Calculated properties

Compound & Space group & System & Functional & Remark & Result & observed \\
\hline
Fe1 Ni2 Pd1 & No. 160 & -3% uniaxial strain along [0001] & r2SCAN+rVV10 & - & density of states N(E) averaged over approximately E$_{F}$ ± 0.2 eV 1.012 states/eV per atom; average band velocity magnitude at E$_{F}$ 3.112 10⁵ m/s; degree of spin polarisation around E$_{F}$ -72.40 %; maximum site-projected spin moment 3.050 μ_B & - \\
Si2 Ta1 Zr1 & No. 11 & -1.6% uniaxial strain along [001] & GGA-PBE & - & density of states N(E) averaged over approximately E$_{F}$ ± 0.2 eV 0.456 states/eV per atom; strain energy per atom 2.371 meV per atom; axial stress under uniaxial loading (tensile positive) -2.984 GPa & - \\
Fe2SSe & P-6m2 & at 4 GPa & GGA-PBEsol & - & cell volume per atom 12.5 Å³ per atom & - \\
Ir2 Si2 Zn1 & No. 164 & +0.5% biaxial strain in the (0001) plane & GGA-PBE & doubtful & lattice parameter c 5.397 Å & - \\
K2Se3 & Cmc21 & - & DFT-LDA & - & electron band mass 0.59 m_0 & - \\
C49 HfSi$_{2}$ & - & - & GGA-PBE & - & cell volume per atom 16.4 Å³ per atom & volume = 16.23 Å³/atom (diffraction) \\
Al2 O6 Sc1 Ti1 & No. 146 & - & GGA-PBEsol & - & E$_{form}$ -3.10 eV per atom & - \\
Al1 In1 S3 & No. 161 & - & GGA-PBEsol & - & electron band mass 0.14 m_0 & - \\
Nb1 Si2 Ta1 & No. 166 & - & GGA-PBE & - & cell volume per atom 17.1 Å³ per atom & - \\
Ge1 N4 Si2 & No. 11 & +1.6% biaxial strain in the (001) plane, other dimensions held & PET-MAD-S 1.6 (machine-learned potential) & - & strain energy per atom 9.053 meV per atom; average of the two in-plane principal stresses (tension taken as positive) 7.936 GPa & - \\
rock-salt CsF & - & - & r2SCAN+rVV10 & - & electron band mass 0.59 m_0 & - \\
Ca3 Cd1 & No. 225 & - & PET-OMat-S (machine-learned potential) & - & cell volume per atom 33.2 Å³ per atom & - \\
S2 Se1 Zn3 & No. 119 & - & PBE+D3(BJ) & - & computed electronic band gap 1.71 eV & - \\
Al1 Fe2 O6 Sb1 & No. 146 & - & GGA-PBEsol & - & cell volume per atom 10.5 Å³ per atom & - \\
WMoSe4 & P-6m2 & - & rev-vdW-DF2 & doubtful: two programs disagree under rev-vdW-DF2 & direction-averaged hole mass m$_{h}$ (harmonic mean) 0.957 m_0 & - \\
Al2 In1 P3 & No. 156 & on the lattice of InAl2As3 & HSE06@PBE & - & computed electronic band gap 1.98 eV & - \\
C1 Hf1 N1 Zr1 & No. 8 & +1% biaxial strain in the (010) plane & CHGNet 0.3.0 (machine-learned potential) & - & cell volume per atom 12.5 Å³ per atom & - \\
As1 Cl1 Ta1 & - & two-dimensional structure & r²SCAN & - & density of states N(E) averaged over approximately E$_{F}$ ± 0.2 eV 0.516 states/eV per atom & - \\
Br1 I7 Pb2 Sn2 & - & two-dimensional structure, +2% biaxial strain in its plane & GGA-PBE & - & mean nearest-neighbour distance 3.187 Å; distance between the outermost atomic planes 3.665 Å; smallest first-neighbour distance of iodine 3.226 Å; maximum first-shell I–neighbour separation r$_{max}$ 3.298 Å & - \\
Hf1 O4 Sn1 & No. 65 & -1.2% uniaxial strain along [001] & GGA-PBEsol & - & cell volume per atom 12.3 Å³ per atom & - \\
MgCoO2 & Cm & - & GGA-PBE & - & cell volume per atom 12.0 Å³ per atom & - \\
C1 O4 Si1 & No. 216 & - & GGA-PBEsol & - & E$_{form}$ -1.77 eV per atom & - \\
Br1 Ca1 Cl1 & No. 10 & - & PBE+D3(BJ) & - & electron band mass 0.80 m_0 & - \\
O7 Sc3 Ta1 & No. 65 & - & MACE-MPA-0+D3(BJ) (machine-learned potential) & - & bulk modulus B 179 GPa & - \\